We ran GW (G0W0@r2SCAN) on β-GaAlO₃ (start: r²SCAN) and found that its calculated energy gap is 6.17 eV. Experimentally, GaAlO3 (alloy, R-3c) has a band gap of 6.45 eV (film, XPS energy-loss onset). When GdTaIr₆ in Fm-3m is calculated with GGA-PBE, the density is 19.52 g/cm3, the formation energy with respect to competing phases is 137 meV/atom, the cohesive energy of the solid is 7.48 eV/atom and the density of states at the Fermi energy is 0.65 per eV per atom. When the (0 1 1) face of RePt in Pmma is calculated with GGA-PBE, the γ_surf is 2.27 J/m². We ran r2SCAN meta-GGA on the (10-12) face of Ni₂ZrAl in P6₃/mmc (spin polarisation off) and found that its γ_surf is 2.10 J/m². When Cu₅In₂Al₃O₁₀ in C2/m is calculated with r2SCAN meta-GGA, the formation enthalpy is -1.85 eV/atom. We ran r2SCAN+rVV10 on a neutral nitrogen monovacancy in Ca₂ZnN₂ in I4/mmm and found that its M_tot(with vacancy) − M_tot(pristine) is 0.00 μ_B. We ran r2SCAN meta-GGA on the (0 0 1) face of NdThP₃Se in P2/m and found that its γ_surf is 0.39 J/m². We ran r2SCAN+rVV10 on LaNiSi in I4₁md and found that its density is 6.18 g/cm3, its formation energy with respect to competing phases is -13 meV/atom, its cohesive energy of the solid is 5.39 eV/atom and its density of states at the Fermi energy is 0.80 per eV per atom.